{"formula": "ZnCd3", "sg": "Immm", "xc": "MACE-MPA-0 (machine-learned potential)", "volume [Å³ per atom]": 22}
{"formula": "NbS2Br2", "sg": "P-1", "xc": "r²SCAN+D3(BJ)", "volume [Å³ per atom]": 24}
{"formula": "trigonal ordered Sn₀.₂₅Si₀.₅Ge₀.₂₅", "sg": "P3m1, No. 156", "xc": "revTPSS", "volume [Å³ per atom]": 24}
{"formula": "rhombohedral CuNa₃O₂", "sg": "R3̄c, No. 167", "xc": "MACE-MPA-0 (machine-learned potential)", "volume [Å³ per atom]": 15}
{"formula": "orthorhombic AlSc₂YN₄", "sg": "Cmmm, No. 65", "xc": "PET-OMat-S (machine-learned potential)", "volume [Å³ per atom]": 12}
{"formula": "trigonal ordered Ga₀.₂₅Al₀.₇₅As", "sg": "P3̄m1, No. 164", "xc": "DFT-PBEsol", "volume [Å³ per atom]": 18}
{"formula": "rhombohedral MoSTe", "sg": "R3m, No. 160", "xc": "r²SCAN+D3(BJ)", "volume [Å³ per atom]": 21}
{"formula": "hexagonal TaSiC₂", "sg": "P6₃mc, No. 186", "xc": "DFT-PBEsol", "volume [Å³ per atom]": 12}
{"formula": "rock-salt YAs", "sg": "Fm-3m", "xc": "MACE-MPA-0 (machine-learned potential)", "volume [Å³ per atom]": 25, "lab value": "volume = 24.21 Å³/atom (diffraction)"}
{"formula": "cubic ordered Sc₀.₂₅Ga₀.₇₅N", "sg": "Pm3̄m, No. 221", "xc": "DFT-PBEsol", "volume [Å³ per atom]": 10}
{"formula": "monoclinic SnTiHf₂S₈", "sg": "Cm, No. 8", "xc": "PBE+D3(BJ)", "volume [Å³ per atom]": 21}
{"formula": "hexagonal WZrC₂", "sg": "P6̄m2, No. 187", "xc": "PET-OMat-S (machine-learned potential)", "volume [Å³ per atom]": 11}
{"formula": "orthorhombic ordered W₀.₅Mo₀.₅", "sg": "Cmmm, No. 65", "xc": "DFT-PBE", "volume [Å³ per atom]": 16}
{"formula": "Pb2SSe", "sg": "P4/mmm", "xc": "DFT-PBEsol", "volume [Å³ per atom]": 27}
{"formula": "monoclinic ordered PdSi₀.₅Ge₀.₅", "sg": "P2₁, No. 4", "xc": "DFT-PBE", "volume [Å³ per atom]": 16}
{"formula": "tetragonal InSc₂N₃", "sg": "I4/mmm, No. 139", "xc": "DFT-PBE", "volume [Å³ per atom]": 12}
{"formula": "CrTaO4", "sg": "Cmmm", "xc": "DFT-PBEsol", "volume [Å³ per atom]": 11}
{"formula": "orthorhombic CuZn₄Ca", "sg": "Cmmm, No. 65", "xc": "DFT-PBEsol", "volume [Å³ per atom]": 16}
{"formula": "tetragonal Hf₂CN", "sg": "P4/mmm, No. 123", "xc": "PET-OMAD-S (machine-learned potential)", "volume [Å³ per atom]": 12}
{"formula": "NbSi3C4", "sg": "P3m1", "xc": "MACE-MPA-0 (machine-learned potential)", "volume [Å³ per atom]": 12}
{"formula": "GaAlSbAs", "sg": "R3m", "xc": "DFT (r2SCAN)", "volume [Å³ per atom]": 26}
{"formula": "trigonal Al₂NP", "sg": "P3m1, No. 156", "xc": "PET-OMat-S (machine-learned potential)", "volume [Å³ per atom]": 15}
{"formula": "orthorhombic CdYRbAs₂", "sg": "Cmc2₁, No. 36", "xc": "DFT-PBEsol", "volume [Å³ per atom]": 27}
{"formula": "monoclinic ordered AlP₀.₂₅As₀.₇₅", "sg": "Pm, No. 6", "xc": "DFT (r2SCAN)", "volume [Å³ per atom]": 22}
{"formula": "CuAgI2", "sg": "P-4m2", "xc": "GFN1-xTB (tight binding)", "volume [Å³ per atom]": 33}
{"formula": "rhombohedral InSe", "sg": "R3m, No. 160", "xc": "optB88-vdW", "volume [Å³ per atom]": 31}
{"formula": "trigonal Zn₂CdSe₃", "sg": "P3m1, No. 156", "xc": "Stillinger-Weber (force field)", "volume [Å³ per atom]": 24}
{"formula": "trigonal NiP₂O₆", "sg": "P3̄1m, No. 162", "xc": "CHGNet 0.3.0 (machine-learned potential)", "remark": "not the ground state", "volume [Å³ per atom]": 9}
{"formula": "monoclinic In₂Au₃Sb", "sg": "C2/m, No. 12", "xc": "DFT-PBEsol", "volume [Å³ per atom]": 21}
{"formula": "α-cristobalite SiO₂", "sg": "P4₁2₁2, No. 92", "xc": "DFT-PBEsol", "volume [Å³ per atom]": 15, "lab value": "volume = 14.27 Å³/atom (296 K, diffraction)"}
{"formula": "CuAgAl2S2Se2", "sg": "P1", "xc": "DFT (LDA)", "volume [Å³ per atom]": 20}
{"formula": "1T-PtSe2", "sg": "P-3m1", "xc": "PBE+D3(BJ)", "volume [Å³ per atom]": 20, "lab value": "volume = 20.18 Å³/atom (diffraction)"}